{"compound": "BaPbPI", "space_group": "Pmm2", "method": "PBE", "mean atomic volume [Å3/atom]": 49}
{"compound": "ordered In0.75Ga0.25P", "space_group": "I-42m", "method": "PBEsol", "mean atomic volume [Å3/atom]": 19}
{"compound": "Mo2CSi", "space_group": "R-3m", "method": "r2SCAN", "mean atomic volume [Å3/atom]": 13}
{"compound": "ZnSnPBi", "space_group": "I212121", "method": "MACE-MPA-0+D3(BJ) (machine-learned potential)", "remark": "doubtful: it relaxed to a cell whose proportions differ from the given one's by over 8%", "mean atomic volume [Å3/atom]": 27}
{"compound": "HfTi3O8", "space_group": "Cmmm", "system": "-1% biaxial strain in the (001) plane", "method": "PBEsol", "mean atomic volume [Å3/atom]": 11}
{"compound": "Sc3FeBC3", "space_group": "Cm", "method": "SevenNet-0 (machine-learned potential)", "mean atomic volume [Å3/atom]": 12}
{"compound": "IrSeTe", "space_group": "Pmn21", "method": "PBE", "mean atomic volume [Å3/atom]": 22}
{"compound": "Ti4W3IrSi8", "space_group": "Pm", "method": "PBEsol", "mean atomic volume [Å3/atom]": 14}
{"compound": "Ta2Nb4AsP5", "space_group": "Cm", "system": "+1% uniaxial strain along [001]", "method": "TPSS", "mean atomic volume [Å3/atom]": 16}
{"compound": "CoPdNiSi6", "space_group": "Imm2", "method": "PBEsol", "mean atomic volume [Å3/atom]": 14}
{"compound": "ordered Cd0.25Zn0.75Te", "space_group": "P3m1", "method": "PBE", "mean atomic volume [Å3/atom]": 31}
{"compound": "wurtzite MgTe", "method": "PBEsol", "mean atomic volume [Å3/atom]": 34, "observed": "volume 32.42 Å³/atom (diffraction)"}
{"compound": "beta-TaNO", "system": "-2.4% uniaxial strain along [001]", "method": "CHGNet 0.3.0 (machine-learned potential)", "mean atomic volume [Å3/atom]": 11, "observed": "unstrained TaNO (P21/c): volume 10.76 Å³/atom (diffraction)"}
{"compound": "Li3AuMn2O4", "space_group": "Fddd", "method": "PBE+U", "mean atomic volume [Å3/atom]": 12}
{"compound": "rock-salt TiC", "space_group": "Fm-3m", "method": "LDA", "mean atomic volume [Å3/atom]": 10, "observed": "volume 10.13 Å³/atom (diffraction)"}
{"compound": "Ho3Co3As5", "space_group": "C2/m", "method": "PBE", "mean atomic volume [Å3/atom]": 19}
{"compound": "Cd3SeTe2", "space_group": "Imm2", "system": "+1.5% biaxial strain in the (001) plane", "method": "bond-order (force field)", "mean atomic volume [Å3/atom]": 32}
{"compound": "NbMoRh6", "space_group": "P-6m2", "method": "r2SCAN", "mean atomic volume [Å3/atom]": 14}
{"compound": "γ-ZrH", "space_group": "P42/mmc", "system": "at 12 GPa", "method": "PET-OMat-S (machine-learned potential)", "mean atomic volume [Å3/atom]": 12, "observed": "ZrH (P42/mmc) at ambient pressure: volume 13.01 Å³/atom (diffraction)"}
{"compound": "Si4CSn3", "space_group": "Pm", "system": "+2% uniaxial strain along [010]", "method": "PET-MAD-S 1.6 (machine-learned potential)", "mean atomic volume [Å3/atom]": 22}
{"compound": "rhombohedral perovskite BiAlO3", "system": "-1% biaxial strain in the (0001) plane", "method": "PBEsol", "mean atomic volume [Å3/atom]": 11}
{"compound": "In5GaP6", "space_group": "Pm", "method": "PET-OMat-S+D3(BJ) (machine-learned potential)", "mean atomic volume [Å3/atom]": 25}
{"compound": "Au2In6Sn", "space_group": "P-3m1", "system": "-1.2% biaxial strain in the (0001) plane", "method": "PBEsol", "mean atomic volume [Å3/atom]": 25}
{"compound": "zinc-blende GaP", "space_group": "F-43m", "method": "PBEsol+D3(BJ)", "mean atomic volume [Å3/atom]": 20, "observed": "volume 20.24 Å³/atom (diffraction)"}